Au4Cu3 (space group I4/mmm) was studied in PET-MAD-S 1.6 (machine-learned potential) (remark: doubtful: it relaxed to a cell whose proportions differ from the given one's by over 8%), where its volume equals 15.1 Å³ per atom.
Ag9Au (space group P4/m) was studied in GFN1-xTB (tight binding), where its volume equals 19.0 Å³ per atom.
Ba4AsBr5 (space group Immm) was studied in MACE-MPA-0 (machine-learned potential), where its volume equals 41.3 Å³ per atom.
Within PET-OMat-S (machine-learned potential), LiTiPO (space group Pmma) is found to have a volume of 14.7 Å³ per atom.
FeIr4 (space group C2/m) (-1% biaxial strain in the (001) plane) was studied in PET-OMat-S (machine-learned potential), where its volume equals 13.6 Å³ per atom.
NiSi (nickel monosilicide) (space group Pmmn) was studied in r²SCAN, where its volume equals 11.3 Å³ per atom. Measurements on NiSi (Pnma) find a volume of 12.09 Å³/atom (diffraction).
MoNbS4 (space group Amm2) was studied in rVV10, where its volume equals 19.3 Å³ per atom.
Hg3Zn3Se4Te2 (space group P3m1) was studied in Stillinger-Weber (force field), where its volume equals 27.0 Å³ per atom.
Within r²SCAN, TaCoNiTi (space group F-43m) (remark: doubtful: the cells may be in different spin or electronic states, so their differences needn't come from the stated change) is found to have a volume of 14.0 Å³ per atom.
Within CHGNet 0.3.0 (machine-learned potential), scheelite-type zirconium silicate (at 8 GPa) is found to have a volume of 9.8 Å³ per atom. When ZrSiO4 (I41/a) at ambient pressure is measured, the volume is 9.81 Å³/atom (diffraction).
Pb2ZnWO6 (space group I4/m) was studied in PBEsol, where its volume equals 12.6 Å³ per atom.
Within PBEsol, Pd5ZnBi (space group P4/mmm) (+2% biaxial strain in the (001) plane) is found to have a volume of 16.9 Å³ per atom.
ordered Hf1.5Zr0.5C (space group R-3m) was studied in PET-MAD-S 1.6 (machine-learned potential), where its volume equals 16.7 Å³ per atom.
Within PBEsol, LaCuSb2O7Cl (space group P4/mmm) is found to have a volume of 14.8 Å³ per atom.
Within PBEsol, Cr2Ru3Sn (space group P4/mmm) is found to have a volume of 13.9 Å³ per atom.
Ti7CoCu8 (space group Pmm2) (-1.5% uniaxial strain along [001]) was studied in PBEsol, where its volume equals 13.4 Å³ per atom.
SrCu2O4 (space group I41/a) was studied in PBEsol+D3(BJ), where its volume equals 11.7 Å³ per atom.
Within r²SCAN, In2Ga3P4As (space group Cm) is found to have a volume of 22.8 Å³ per atom.
Within SCAN+rVV10, C48H20Cl4 (space group P-1) (at 2 GPa) is found to have a volume of 9.1 Å³ per atom. As measured, C48H20Cl4 (P-1) at ambient pressure has a volume of 10.75 Å³/atom (200 K, diffraction).
V4ZnAlC2 (space group P-6m2) (+1% uniaxial strain along [1-100]) was studied in r²SCAN, where its volume equals 11.9 Å³ per atom.
Within r²SCAN, Cs2CaMg2Te4 (space group C2/m) is found to have a volume of 38.6 Å³ per atom.
TaW3Se8 (space group Pmm2) (-1.6% biaxial strain in the (010) plane) was studied in r2SCAN+D3(BJ), where its volume equals 20.3 Å³ per atom.
Within HSE06, Sr2HfSe4 (space group P21/m) is found to have a volume of 31.0 Å³ per atom.
LiH3N3C3S3Cl (space group R3m) was studied in LDA, where its volume equals 14.9 Å³ per atom.
CuPo (space group F-43m) was studied in PBEsol, where its volume equals 26.9 Å³ per atom.
Within r²SCAN, TaMoFe4 (space group P-3m1) is found to have a volume of 13.2 Å³ per atom.
Within MACE-MPA-0+D3(BJ) (machine-learned potential), CsK2AsO4 (space group I-42m) is found to have a volume of 20.5 Å³ per atom.
Within r²SCAN, LaNiO3 (space group P4/mbm) is found to have a volume of 11.2 Å³ per atom. In experiments on LaNiO3 (R-3c), the volume is 11.25 Å³/atom (diffraction).
Within r2SCAN+rVV10, Ca2MnI6 (space group P-31m) (at 0.5 GPa) is found to have a volume of 37.2 Å³ per atom.
Within rev-vdW-DF2, 1T-Nb2CS2 is found to have a volume of 15.9 Å³ per atom. In the lab, Nb2CS2 (P-3m1) shows a volume of 15.82 Å³/atom (diffraction).
WRu2Pt (space group Amm2) was studied in PET-OMat-S (machine-learned potential), where its volume equals 14.8 Å³ per atom.
hexagonal tungsten disilicide (-0.8% uniaxial strain along [1-100]) was studied in r²SCAN, where its volume equals 13.3 Å³ per atom. Experimentally, unstrained WSi2 (I4/mmm) has a volume of 13.48 Å³/atom (diffraction).